{"compound": "CuPt4Ni3 intermetallic", "space_group": "I4/mmm", "method": "BEEF-vdW", "V/N [A^3/atom]": 13.8}
{"compound": "Ga2TeSe", "space_group": "P-6m2", "system": "P-6m2 order with 33% unlike pairs", "method": "LDA", "computed bandgap energy [eV]": 0.15, "observed": "GaTe0.5Se0.5 (alloy, monoclinic, C2/m): band gap = 1.8 eV (nanostructure, photoluminescence)"}
{"compound": "Nb5Ir", "space_group": "Cmmm", "system": "at 12 GPa", "method": "r²SCAN", "cell length a [angstrom]": 4.495, "lattice constant b [angstrom]": 9.628, "c [angstrom]": 4.523, "mass density [g cm⁻³]": 11.14, "⟨d_NN⟩ [angstrom]": 2.752, "shortest bond length from Nb to its first coordination sphere [angstrom]": 2.749}
{"compound": "Ge4SnSTe4", "space_group": "R-3m", "method": "LDA", "remark": "doubtful: so small a gap may close between the k-points", "computed bandgap energy [eV]": 0.04}
{"compound": "Ge4SOTe2", "space_group": "Fmm2", "method": "PBEsol", "ΔE_f [eV atom⁻¹]": -0.27}
{"compound": "hafnium vanadium platinum selenide HfVPt2Se8", "space_group": "P2/m", "system": "FM ordering", "method": "r2SCAN+D3(BJ)-ATM", "electronic DOS in a window of about ±0.4 eV centered on the Fermi energy [states/eV per atom]": 0.357, "spin polarization ratio near the Fermi energy [%]": 39.97, "largest atomic spin magnetic moment [μ_B]": 1.532}
{"compound": "Ti2VSSe5", "space_group": "P3m1", "system": "+4.5% [11-20]/[1-100] shear strain", "method": "PBEsol+DMFT", "maximum PM-phase persistent d-shell moment [μ_B]": 0.942, "maximum equal-time d-shell moment [μ_B]": 2.001, "mass enhancement factor": 1.788}
{"compound": "MnPt2Co3", "space_group": "C2/m", "method": "PBEsol", "largest atomic spin magnetic moment [μ_B]": 2.897}
{"compound": "Al7NSb6", "space_group": "I-4m2", "method": "MACE-MPA-0 (machine-learned potential)", "V/N [A^3/atom]": 26.1}
{"compound": "Ge3S2Te4", "space_group": "P3m1", "system": "-0.5% (0001) biaxial strain", "method": "r2SCAN+rVV10", "relative change in the (0001) interplanar spacing [%]": 0.356}
{"compound": "Pt2MoTeSe5", "space_group": "Cm", "method": "r²SCAN", "remark": "doubtful: it relaxed to a cell whose proportions differ from the given one's by over 8%; without LO-TO splitting", "ω_max(Γ) [1/cm]": 313}
{"compound": "chromium iron hydride CrFeH", "space_group": "Pmma", "method": "r²SCAN", "cell length a [angstrom]": 4.094, "lattice constant b [angstrom]": 2.580, "c [angstrom]": 4.365, "mass density [g cm⁻³]": 7.840, "⟨d_NN⟩ [angstrom]": 1.806, "shortest bond length from Cr to its first coordination sphere [angstrom]": 1.858}
{"compound": "ZrCrAl6", "space_group": "P4/mmm", "method": "PBEsol+DMFT", "maximum PM-phase persistent d-shell moment [μ_B]": 1.834, "maximum equal-time d-shell moment [μ_B]": 2.595}
{"compound": "magnesium sulfide (MgS)", "space_group": "P3m1", "method": "r²SCAN", "electron effective mass [m0]": 0.28}
{"compound": "Ag12CuAu", "space_group": "Cmmm", "system": "+1% uniaxial strain along [100], other dimensions held", "method": "r²SCAN", "electronic DOS in a window of about ±0.4 eV centered on the Fermi energy [states/eV per atom]": 0.254}
{"compound": "Hf6RuRh intermetallic", "space_group": "I4/mmm", "method": "r²SCAN", "mass density [g cm⁻³]": 13.57, "⟨d_NN⟩ [angstrom]": 2.879, "cell length a [angstrom]": 4.589, "c [angstrom]": 14.81, "mean first-shell distance at the Hf site [angstrom]": 3.122}